DFT results

With rSCAN, we obtain for tetragonal GaPt₃ (I4/mcm) a near-Fermi-level density of states (DOS, window half-width ≈ 0.4 eV) of 0.522 states/eV per atom. Calculations on tetragonal CuLi (P4/mmm) with AM05 yield a near-Fermi-level density of states (DOS, window half-width ≈ 0.4 eV) of 0.323 states/eV per atom. With rev-vdW-DF2, we obtain for rock-salt YAs (Fm-3m) a near-Fermi-level density of states (DOS, window half-width ≈ 0.4 eV) of 0.118 states/eV per atom. With BLYP, we obtain for rhombohedral AuSc (R-3m) a near-Fermi-level density of states (DOS, window half-width ≈ 0.4 eV) of 0.861 states/eV per atom. Calculations on cubic As₂Pd (Pa-3) with GGA-PBE yield a near-Fermi-level density of states (DOS, window half-width ≈ 0.4 eV) of 0.252 states/eV per atom. With SCAN, we obtain for face-centered cubic Rh a near-Fermi-level density of states (DOS, window half-width ≈ 0.4 eV) of 1.264 states/eV per atom. With LDA, we obtain for cubic CGe₃Si₄ (P-43m) a near-Fermi-level density of states (DOS, window half-width ≈ 0.4 eV) of 0.079 states/eV per atom. Calculations on bcc V with GGA-PBE yield a near-Fermi-level density of states (DOS, window half-width ≈ 0.4 eV) of 1.635 states/eV per atom. With WC, we obtain for rock-salt CTa (Fm-3m) a near-Fermi-level density of states (DOS, window half-width ≈ 0.4 eV) of 0.311 states/eV per atom, a polarization-averaged intraband plasma energy of 8.273 eV and a directionally averaged resistivity–mean free path product of 6.963 10⁻¹⁶ Ω m². In the lab, CTa (Fm-3m) shows a plasma energy of 7.9 eV (fit to optical phase data). With r²SCAN, we obtain for cubic Ag₃Fe (Pm-3m) (remark: not the ground state) a near-Fermi-level density of states (DOS, window half-width ≈ 0.4 eV) of 0.950 states/eV per atom, a spin polarization ratio near the Fermi energy of -71.87 % and a maximum atom-resolved spin moment of 3.088 μ_B. With r²SCAN, we obtain for D022 Al₃Nb a near-Fermi-level density of states (DOS, window half-width ≈ 0.4 eV) of 0.127 states/eV per atom. With GGA-PBE, we obtain for AlB2-type B₂Ta (P6/mmm) a near-Fermi-level density of states (DOS, window half-width ≈ 0.4 eV) of 0.327 states/eV per atom.